[HSE] MgFr4P2 (space group #166): average volume per atom = 48.3 Å³ per atom
[GGA-PBEsol] vanadium monotelluride (space group #63): distance from vanadium to the furthest atom in its first coordination sphere = 2.776 Å
[BEEF-vdW] AlMn2WB4 (space group #47): DOS near E_F (about ±0.2 eV) = 0.388 states/eV per atom, spin polarization near the Fermi level = 3.80 %, largest on-site spin moment = 1.464 μ_B
[r²SCAN] HgNaS (space group #12): average volume per atom = 26.1 Å³ per atom
[DFT-LDA] Pb2Ca (space group #166): DOS near E_F (about ±0.2 eV) = 0.209 states/eV per atom, mean Fermi speed = 5.186 10⁵ m/s, G_Hill = 21.73 GPa, Young's modulus E in the Hill approximation = 55.01 GPa, elastic modulus C11 = 61.95 GPa, elastic modulus C12 = 25.91 GPa
[r²SCAN+rVV10] Sc2MgSiO6 (space group #148): average volume per atom = 9.7 Å³ per atom
[r²SCAN] Ni7CoB4 (space group #35): incompressibility = 275 GPa
[HSE] Sn2Si7C (space group #160): DOS near E_F (about ±0.2 eV) = 0.046 states/eV per atom
[MS-B86bl] rock-salt silicon carbide (space group #225): average volume per atom = 8.3 Å³ per atom [experiment: SiC (27-layer polytype, R3m): volume = 10.34 Å³/atom (diffraction)]
[DFT-LDA] Ni2Pd3La (space group #191) (remark: doubtful: it includes the strain energy of another functional's geometry): ΔE_f = -0.40 eV/atom
[GGA-PBEsol] Zr3As4 (space group #220), -1.6% axial strain in the [001] direction: average volume per atom = 18.7 Å³ per atom
[MGGAC] MgAgCl3 (space group R-3) (remark: doubtful): m_h* (harmonic average over directions) = 3.251 m0
[PET-OMat-S (machine-learned potential)] Al4CuNiIr2 (space group #38): G_Hill = 74.40 GPa, Young's modulus E in the Hill approximation = 195.8 GPa, Voigt-Reuss-Hill Poisson ratio ν_VRH = 0.316, longitudinal sound speed in the polycrystalline material = 5.365 km/s, transverse elastic wave velocity in the polycrystal = 2.781 km/s, Debye temperature (elastic) = 391.6 K
[DFT-LDA] CdPbSTe (space group #160): computed energy gap = 0.25 eV
[r²SCAN] CuAgO2 (space group #14): reflectivity at 589 nm = 47.18 %, refractive index n (λ = 589 nm) = 2.711, extinction coefficient k at 589 nm = 2.599, refractive index n (λ = 193 nm) = 1.512, extinction coefficient k at 193 nm = 1.154
[HSE] ZnS (space group P63mc): computed lowest direct bandgap = 3.407 eV [experiment: ZnS (sphalerite, F-43m): band gap = 3.8 eV (p-type)]